Simulation summary

compound; space group; case; functional; remark; result; experiment
Li3NiH3; P4/mmm; -; r2SCAN; the magnetic order is undecided; "maximum magnetic moment on an individual atom 0.20 μB; net magnetization 0.00 T; absolute value of the spin polarization at EF 0.0 %; energy advantage of parallel spin alignment over the best alternative arrangement -1 meV per magnetic atom"; -
KVWO6; P41; -; r2SCAN; without LO-TO splitting; maximum zone-center phonon frequency (no LO-TO splitting) 960 cm⁻¹; -
BaPd2P4; I4/mmm; -; PBEsol; -; "Allen–Dynes logarithmic average frequency 16.0 meV; λ⟨ω²⟩ 233 meV²"; -
CaMg2Pt; Pnma; wavelength: 350, thickness: 10; PBEsol; -; "lowest plasma energy ħω_p over all polarisations 3.42 eV; ratio of the two largest principal plasma energies (smaller/larger) 0.99; reflectivity at 350 nm 45 %; LSPR quality factor −ε′/ε″ (λ = 350 nm) 0.48; CIE L* 84; a* -1"; -
CsAsI4; Cmcm; -; PBE; -; mean atomic volume 49 Å³ per atom; -
ErSc3O6; Ia-3; -; r2SCAN; -; low-frequency dielectric constant 16; -
cubic Laves phase LuCo2; Fd-3m; -; PBEsol, Reuss's bound at 300 K; -; PBEsol-calculated K_Reuss at 300 K 133.9 GPa; -
CsRb2Ag3As2; R-3m; -; r2SCAN+rVV10; -; total magnetic moment per atom 0.0 Bohr magnetons per atom; -
GeBr2; P-3m1; -; rev-vdW-DF2; -; mean atomic volume 29 Å³ per atom; GeBr2 (P21/c): volume 30.49 Å³/atom (diffraction)
quadruple perovskite CaCu3Mn4O12; -; -; r2SCAN+U; -; calculated minimum direct energy gap 0.64 eV; -
Li2NiAl3; R-3m; -; PBE; -; formation enthalpy -0.2 eV per atom; -
ZrOSe; P213; -; HSE06; -; calculated E_gap 3.0 eV; -
Tl2InTaTe4; I-42m; -; r2SCAN, of the electrons alone; -; "birefringence Δn 0.299; refractive index (RI) 3.156"; -
hexagonal ZrP; P63/mmc; -; PBEsol; -; square-wire resistivity ρ (w = 8 nm, T = 300 K) 45.2 uOhm cm; -
SnSe; Cmc21; -; HSE06; -; calculated minimum direct energy gap 1.10 eV; SnSe (Pnma): smallest direct gap 1.3 eV (bulk)
La3Sb; Pm-3n; -; r2SCAN; -; mean atomic volume 33 Å³ per atom; -
Pt2NiGe; Fmmm; -; r2SCAN; -; total magnetic moment per atom 0.0 Bohr magnetons per atom; -
SrPd2Sb2; P4/nmm; -; r2SCAN; -; "crystallographic density Dx 7.70 g cm⁻³; formation energy ΔEcp relative to the most competing phases -26 meV atom⁻¹; cohesive energy Ec 3.85 eV per atom; density of states at the Fermi level 0.41 per eV per atom"; -
Cu2Se; P43212; -; a learned potential, Reuss's bound at 300 K, on a structure that the potential relaxed and DFT didn't; -; Reuss-averaged bulk modulus BR at 300 K (ML potential) 77.5 GPa; -
LaIn3O6; R-3; -; r2SCAN; -; mean atomic volume 16 Å³ per atom; -
CuAlBr4; P-42c; -; r2SCAN; -; formation enthalpy -1.0 eV per atom; -
KLaGeS4; P21; -; r2SCAN; -; mean atomic volume 27 Å³ per atom; -
CuMg2O3; C2/m; -; r2SCAN; -; "crystallographic density Dx 4.72 g cm⁻³; formation energy ΔEcp relative to the most competing phases 59 meV atom⁻¹; cohesive energy Ec 4.82 eV per atom"; -
beta-CsBiS2; -; -; G0W0@r2SCAN (with r2SCAN's spin-orbit coupling added); -; "calculated G0W0+SOC direct band gap 2.72 eV; calculated offset of the smallest direct gap above the band gap in G0W0 with SOC 0.17 eV"; -
CaTe; P-6m2; nonmagnetic calculation; r2SCAN+rVV10; -; mean atomic volume 33 Å³ per atom; CaTe (Fm-3m): volume 31.93 Å³/atom (diffraction)
Ti3W2NiSi3; Amm2; -; PBE; -; mean atomic volume 15 Å³ per atom; -
RbH4Cl5; I-4; -; r2SCAN; -; formation enthalpy -0.9 eV per atom; -
Y3RhCu; R3; -; r2SCAN; -; formation enthalpy -0.5 eV per atom; -
KBH4; P63mc; -; HSE06; -; calculated E_gap 7.9 eV; -
Pd2FeSn; Fm-3m; -; r2SCAN; -; "current polarization (j_↑ − j_↓)/(j_↑ + j_↓) 66 %; smallest principal value of the plasma frequency tensor 6.19 eV; largest principal plasma frequency 6.19 eV; resistivity–mean free path product 10.4 10⁻¹⁶ Ω m²; (ρλ)_min (best transport axis) 10.4 10⁻¹⁶ Ω m²; ρλ along the worst axis 10.4 10⁻¹⁶ Ω m²"; -
GaAsCl; P-3m1; -; HSE06; -; calculated E_gap 1.2 eV; -
V5CN4; P-6m2; -; r2SCAN; -; mean atomic volume 9 Å³ per atom; -